DFT results

Co4NiV4 (I4/mmm); PBEsol; electronic density of states near the Fermi level (within about 0.4 eV) 1.170 states/eV per atom; enthalpy of mixing ΔH_mix from the I4/mmm end members V4Co5 and V4Ni5 6.514 meV/atom
AuP8Pd3 (R-3), point defect S(P) (next to 1 P and 3 Pd), S doping level: 6.25%; PBEsol; electronic density of states near the Fermi level (within about 0.4 eV) 0.388 states/eV per atom
tetragonal copper(II) chromite (I4_1/amd); PBEsol; electronic density of states near the Fermi level (within about 0.4 eV) 0.555 states/eV per atom; spin polarization around the Fermi energy 98.22 %; maximum site-projected spin moment 2.307 Bohr magnetons [experiment: ordered moment = 2.61 μB (for Cr, the total of its ferrimagnetic and antiferromagnetic components, at 2 K, by neutron diffraction, on a powder)]
CrIr5Mo2 (Amm2), neutral point defect Cr(Mo) (next to 2 Cr, 8 Ir and 2 Mo), 32-atom simulation cell; r2SCAN+rVV10; electronic density of states near the Fermi level (within about 0.4 eV) 0.672 states/eV per atom
scandium monotelluride (P6_3/mmc); PBEsol; electronic density of states near the Fermi level (within about 0.4 eV) 0.621 states/eV per atom
1T-hafnium ditelluride; HSE12 (remark: doubtful: the average over energy may be far from the value at the Fermi level itself, and can even change the other way); electronic density of states near the Fermi level (within about 0.4 eV) 0.086 states/eV per atom
CaIn4MnS8 (R3m), point defect Ga(In) (4-fold site), on 1 of 8 sublattice sites; r²SCAN (remark: not the ground state); electronic density of states near the Fermi level (within about 0.4 eV) 0.108 states/eV per atom; spin polarization around the Fermi energy 94.70 %; net spin magnetic moment per cell 9.977 Bohr magnetons; maximum site-projected spin moment 4.451 Bohr magnetons
Al3Te4 (C2/m); rev-vdW-DF2; electronic density of states near the Fermi level (within about 0.4 eV) 0.216 states/eV per atom
CoGaSc2 (P4/mmm), point defect Rh(Co), on 1 of 8 sublattice sites; HSE12; electronic density of states near the Fermi level (within about 0.4 eV) 0.307 states/eV per atom; spin polarization around the Fermi energy 20.21 %; net spin magnetic moment per cell 8.13 Bohr magnetons; maximum site-projected spin moment 1.830 Bohr magnetons
Mg4Ir2GeSi (P-6m2); PBEsol; electronic density of states near the Fermi level (within about 0.4 eV) 0.275 states/eV per atom
As2Cu2Hf (P-3m1); HSE12; electronic density of states near the Fermi level (within about 0.4 eV) 0.089 states/eV per atom
S2Sc3 (R-3m), neutral point defect Va(S), 35-atom simulation cell; PBEsol; electronic density of states near the Fermi level (within about 0.4 eV) 0.826 states/eV per atom